Calculated properties

## CHfNTi (space group P3m1, trigonal)
DFT (r2SCAN) results
lowest ω_opt(Γ) (< 0 if imaginary): 194.2 1/cm
phonon contribution to the basal-plane electrical resistivity at 300 K: 43.86 μΩ·cm
ρ_c (phonon-limited, 300 K): 23.84 μΩ·cm
electron-phonon mass enhancement parameter λ: 0.630
electronic mean free path ℓ at 300 K: 4.440 nm

## TlI (space group Cmcm)
PET-OMAD-S (machine-learned potential) results
mean atomic volume: 36.8 Å^3/atom
observed: volume 38.86 Å³/atom (diffraction)

## antifluorite sodium telluride, -1.6% uniaxial strain along [110]
SCAN results
calculated lowest direct bandgap: 2.623 eV

## LaRh₂Si₂ (space group I4/mmm, tetragonal)
DFT (r2SCAN) results
mean atomic volume: 17.6 Å^3/atom

## zinc-blende beryllium sulfide, +0.5% uniaxial strain along [110]
GW (G₀W₀@LDA) results
calculated band gap E_g: 4.59 eV
observed: unstrained BeS (F-43m): band gap 5.5 eV

## IrRu (space group P4/mmm, tetragonal), on the lattice of NbIr
DFT (LDA) results
remark: without LO-TO splitting
top zone-centre optical mode: 104 1/cm

## rock-salt LaSe (space group Fm-3m)
DFT-PBEsol results
remark: doubtful
bulk resistivity at room temperature: 18.4 μΩ·cm
observed: resistivity 50 μΩ cm (NaCl type)

## hcp lanthanum (space group P6₃/mmc, hexagonal)
DFT (r2SCAN) results
calculated band gap E_g: 0.00 eV
observed: La (Fm-3m): band gap 0 eV (a metal, no gap)

## cubic rubidium hexafluorogermanate, on the lattice of Rb2PdF6
hybrid DFT (HSE06) results
calculated band gap E_g: 8.69 eV

## N₄NbTaZr₂ (space group P6̄m2, hexagonal)
DFT-PBEsol results
calculated band gap E_g: 0.00 eV

## Na (space group C2/m)
DFT-PBEsol results
mean atomic volume: 36.4 Å^3/atom
observed: Na (Im-3m): volume 37.98 Å³/atom (78 K, diffraction)

## B1 calcium selenide, -3% biaxial strain in the (001) plane, other dimensions held
DFT-PBEsol results
calculated band gap E_g: 1.68 eV
observed: unstrained CaSe (NaCl type, Fm-3m): band gap 3.85 eV (single crystal, 2 K, indirect, X conduction band to Gamma valence band)

## sphalerite (zinc sulphide), +3% uniaxial strain along [001], other dimensions held
DFT-PBEsol results
average electron effective mass: 0.16 m_0
observed: unstrained ZnS (zincblende, F-43m): electron mass 0.34 m_e (average mass at zone centre)

## stishovite (silica), -2% uniaxial strain along [110]
non-SCC DFTB (tight binding) results
mean atomic volume: 7.4 Å^3/atom
observed: unstrained SiO2 (P42/mnm): volume 7.77 Å³/atom (diffraction)

## Rb2PdC2 (space group P-3m1)
SCAN results
calculated band gap E_g: 1.65 eV
observed: optical gap 2.77 eV (at the absorption edge's inflection point, at an unstated temperature, by diffuse reflectance, on a powder)

## CN₃Zr₄ (space group Pm3̄m, cubic), on the lattice of Ti4CN3
DFT-PBE results
electronic DOS in a window of about ±0.2 eV centered on the Fermi energy: 0.234 states/eV per atom

## HSeY (space group P6̄m2, hexagonal), +2.4% uniaxial strain along [11-20], other dimensions held
GW (G₀W₀@PBE) results
calculated lowest direct bandgap: 2.849 eV

## wurtzite boron phosphide, +2.4% biaxial strain in the (11-20) plane
DFT-PBEsol results
m_h* (harmonic average over directions): 0.360 m_0
G_VRH: 154.2 GPa
Hill Young's modulus E_H: 340.2 GPa
energy relative to the unstrained structure: 17.99 meV/atom
average in-plane normal stress (+ tensile, − compressive): 10.02 GPa
observed: unstrained BP (F-43m): shear modulus 136 GPa, Young's modulus 362 GPa (polycrystal, nanoindentation)

## AlGaPSb (space group Pmm2, orthorhombic), -3.6% uniaxial strain along [010], other dimensions held
DFT-PBEsol results
mean NN distance: 2.426 angstrom
minimum distance from Sb to its nearest neighbors: 2.560 angstrom
distance from Sb to its farthest first-shell neighbor: 2.591 angstrom

## C₂GeSi (space group R3m, rhombohedral), -2.4% biaxial strain in the (11-20) plane
PBEsol on HSE06 bands with spin–orbit coupling results
remark: doubtful
spherically averaged electron mobility μ_n (300 K): 800.9 cm2/V·s
mean mobility of electrons parallel to the strained plane at T = 300 K: 827.8 cm2/V·s
out-of-plane electron mobility at 300 K under in-plane strain: 747.0 cm2/V·s
isotropically averaged hole mobility (T = 300 K): 536.7 cm2/V·s
⟨μ_h⟩ in the strained plane (300 K): 584.8 cm2/V·s
hole drift mobility perpendicular to the plane of strain (T = 300 K): 440.5 cm2/V·s

## β-lithium antimonide, -1% uniaxial strain along [111]
PET-MAD-S 1.6 (machine-learned potential) results
mean atomic volume: 17.3 Å^3/atom
observed: unstrained Li3Sb (Fm-3m): volume 17.75 Å³/atom (diffraction)

## ε-titanium hydride (space group I4/mmm, tetragonal), at 9 GPa
PET-OMAD-S (machine-learned potential) results
G_VRH: 29.44 GPa
Hill Young's modulus E_H: 83.57 GPa
elastic tensor component C11: 265.5 GPa
elastic tensor component C12: 121.8 GPa
elastic tensor component C13: 156.8 GPa
elastic tensor component C33: 177.6 GPa

## HgMgS₂ (space group R3m, rhombohedral)
DFT (LDA) results
average electron effective mass: 0.09 m_0

## KH (space group Fm-3m)
DFT-PBE results
remark: without LO-TO splitting
top zone-centre optical mode: 436 1/cm

## B2 AuZn, +0.8% biaxial strain in the (001) plane
DFT-PBEsol results
remark: doubtful
energy relative to the unstrained structure: -0.770 meV/atom

## cubic sodium sulphide, -1.5% biaxial strain in the (110) plane
DFT-PBEsol results
G_VRH: 18.73 GPa
Hill Young's modulus E_H: 47.11 GPa
energy relative to the unstrained structure: 2.261 meV/atom
average in-plane normal stress (+ tensile, − compressive): -0.946 GPa
VRH Poisson's ratio: 0.258

## Cu₂ScY (space group Fm3̄m, cubic)
DFT-PBEsol results
ρ_calc: 5.901 g/cc
mean NN distance: 2.878 angstrom
a-axis lattice constant: 6.648 angstrom
mean bond length at the Y site for 8-fold coordination: 2.878 angstrom
mean bond length at the Sc site for 8-fold coordination: 2.878 angstrom

## L11 CuPt, at 1.5 GPa
MACE-MPA-0 (machine-learned potential) results
mean atomic volume: 13.9 Å^3/atom

## ScCuSn (space group F-43m)
DFT (LDA) results
lowest ω_opt(Γ) (< 0 if imaginary): 194.7 1/cm

## alpha-calcium fluoride
hybrid DFT (HSE06) results
calculated lowest direct bandgap: 9.762 eV
observed: smallest direct gap 11.7 eV (fluorite, single crystal, Γ15-Γ1 interband transition, above exciton peak, reflection spectra)

## AlHSiSr (space group P3m1, trigonal)
DFT-PBEsol results
G_VRH: 43.56 GPa
Hill Young's modulus E_H: 103.3 GPa
elastic tensor component C11: 152.2 GPa
elastic tensor component C12: 42.19 GPa
elastic tensor component C13: 25.08 GPa

## Ga₂Li₃ (space group R3̄m, rhombohedral)
PW91 results
mean atomic volume: 15.3 Å^3/atom
observed: volume 15.30 Å³/atom (diffraction)